DFT results

NbW2MoS8 (Pmm2), neutral Nb_S center (next to 2 Mo and 1 W), 24-atom supercell, referenced to the pure elements by LDA (remark: doubtful: it includes the strain energy of another functional's geometry) => E_f 3.16 eV
rock-salt lead selenide by PBEsol => mean atomic volume 28.4 Å³/atom; vs observed: volume = 28.45 Å³/atom (120 K, diffraction)
cadmium silicon arsenide(11-20) slab (R3m), d_slab = 6.2 Å by LDA (remark: doubtful: it includes the strain energy of another functional's geometry) => specific surface energy 0.47 J/m2
TiFeB2 (Pmn2_1) by AM05 (remark: not the ground state; doubtful: it includes the strain energy of another functional's geometry) => formation energy from the elements -0.72 eV atom⁻¹
WMo2(110) slab (I4/mmm), d_slab = 6.7 Å by EAM (force field) => specific surface energy 2.32 J/m2
RhPt(10-10) slab (R-3m), d_slab = 4.7 Å by PBE => density of electronic states g(E) within roughly 0.2 eV on either side of the Fermi level 1.969 states/eV per atom
silicon(111) slab, H-terminated 12.6 Å slab by HSE06 => calculated bandgap energy 1.66 eV; vs observed: bulk Si (crystalline, Fd-3m): band gap = 1.1 eV
Bi2Sb2Se3Te3 (C2/m) by PBEsol => lowest zone-centre optic mode frequency (negative when imaginary) 32.27 1/cm
TaTeF2 (P4/mmm), neutral v_F center, calculated in a cell of 32 atoms by PBEsol => mean radial displacement of the defect's first coordination shell (positive outward) -0.766 Å, largest atomic shift in the host crystal 0.766 Å
Co3Fe2Pt (Pmm2) by r2SCAN => calculated bandgap energy 0.00 eV
rock-salt scandium phosphide, Zr_Sc center, 25% Zr doping by PBEsol => density of electronic states g(E) within roughly 0.4 eV on either side of the Fermi level 0.222 states/eV per atom
ordered InTe0.5Se0.25S0.25 (P3m1), Sb_Se center, 1-in-4 replacement by HSE06 (remark: doubtful) => total spin moment per cell 0.500 μ_B, maximum local spin moment 0.105 μ_B
titanium monosilicide, slab model of the (010) surface, around 13 angstroms thick, outermost titanium swapped out for zirconium by PBE => work function 3.19 eV
ordered CdSe0.5Te0.5 (P-4m2) by r2SCAN+D3(BJ) => calculated maximum gap around the Fermi energy 1.089 eV, calculated energy gap between occupied and unoccupied states 1.089 eV
ordered HfSn0.5Si0.5O4 (I-4m2), neutral v_Sn center, calculated in a cell of 48 atoms by PBEsol => total spin moment per cell 4 μ_B, maximum local spin moment 0.662 μ_B
B20 CoGe (P213) by PBE => cell length a 4.636 Å; vs observed: a = 4.637 Å (FeSi type (B20))
PtCu2 (C2/m) by PBE => mean atomic volume 13.3 Å³/atom
Bi3Sb3Se4S2 (P3m1), neutral v_Sb center (site 3 of 3), 36-atom supercell, referenced to the pure elements by r2SCAN+D3(BJ) => E_f 1.04 eV
titanium nitride, Mo_Ti center, 1-in-16 replacement by PBEsol => energy of substitution 3.00 eV
CuAl3 (P4/mmm), neutral Al-on-Cu antisite, 32-atom cell by r2SCAN+D3(BJ) (remark: doubtful) => density of electronic states g(E) within roughly 0.4 eV on either side of the Fermi level 0.327 states/eV per atom
Ag2CuAl2(001) slab (Immm), d_slab = 6.8 Å by AM05 => specific surface energy 1.47 J/m2
Ni2In-type MnNiGe(11-20) slab, d_slab = 8.2 Å by LDA => work function 4.99 eV
Nb2VCN2 (I4/mmm), neutral Va_N center, calculated in a cell of 30 atoms by PBE => mean radial displacement of the defect's first coordination shell (positive outward) -0.077 Å, largest atomic shift in the host crystal 0.287 Å
VMo3N4 (P-3m1), Mn substituting for V, 1 in 4 by PBEsol (remark: doubtful) => cell length a 2.811 Å, lattice parameter c 11.02 Å, ⟨d⟩ from the doped site to its 6 NNs 2.076 Å, volume change per atom -0.439 %
zinc telluride(110) slab, d_slab = 8.7 Å by PBEsol (remark: doubtful: it includes the strain energy of another functional's geometry) => specific surface energy 0.41 J/m2; vs observed: surface energy = 0.56 J/m² ((110) face, fracture energy, fracture experiments)
ordered In0.5Ga0.5S0.5Se0.5 (R3m), two-dimensional crystal, N = 3 layers by rSCAN (remark: doubtful) => directionally averaged hole effective mass (harmonic mean) 3.629 mₑ
ordered Ge0.5SiSn0.5C(11-20) slab (P3m1), d_slab = 5.2 Å by PBEsol => VBM depth below vacuum 4.56 eV
BiSbSeTe2 (R3m), two-dimensional crystal, 1 layer thick by RPBE+D3 => calculated smallest direct gap 1.282 eV
InGa2Al3N6(010) slab (Cm), d_slab = 9.6 Å by PBEsol => CBM depth below vacuum 4.00 eV
SnIn(010) slab (C2/m), d_slab = 10.1 Å by PBEsol => density of electronic states g(E) within roughly 0.2 eV on either side of the Fermi level 0.537 states/eV per atom
ordered SnSi1.5Ge0.5C2 (P3m1), neutral v_C center (next to 3 Si and 1 Sn), 40-atom supercell, referenced to the pure elements by PBE (remark: doubtful) => E_f 1.19 eV
cadmium gallate spinel by PBE => cell length a 8.737 Å; vs observed: a = 8.59 Å (spinel)